crystal  space group  system  theory  electron-phonon coupling constant λ  electrons' mean free path at 300 K [nm]  expt.
D022 TiAl$_3$  No. 139  ε_[110] = -1%, uniaxial  GGA-PBEsol  0.157  16.06  -
B1 YSe  -  -  r2SCAN meta-GGA  1.062  2.563  -
Pd  -  +2.25% [110]/[001] shear strain  GGA-PBEsol  0.351  7.593  -
KSn  No. 63  -  GGA-PBEsol  0.274  7.804  -
hcp Zn  No. 194  ε_[11$\bar{2}$0] = +2.4%, uniaxial  GGA-PBEsol  0.442  15.33  unstrained Zn (P63/mmc): electron–phonon coupling constant = 0.38 (by McMillan's formula, from measured Tc with mu* = 0.13)
B2 CoAl  No. 221  at 10 GPa  r2SCAN meta-GGA  0.053  95.17  -
Li  No. 225  -  r2SCAN meta-GGA  0.369  11.93  Li (phase not stated): electron–phonon coupling constant = 0.25 (point-contact (transport-like) lambda, free-electron model, point-contact spectroscopy)
body-centered tetragonal In  -  +1.5% biaxial strain in (110), no Poisson relaxation  GGA-PBEsol  1.036  8.298  unstrained In (I4/mmm): electron–phonon coupling constant = 0.805 (inversion of superconducting tunnelling spectra)
fluorite-type PtIn$_2$  -  -  GGA-PBEsol  0.313  17.63  -
bcc K  -  -  GGA-PBEsol  0.125  37.59  electron–phonon coupling constant = 0.13 (empirical, from tunnelling, Tc and specific heat)
NaCl-type HfC  -  -  r2SCAN meta-GGA  0.189  24.90  -
Cu3Au-type HfRh$_3$  -  -  GGA-PBEsol  0.379  7.701  -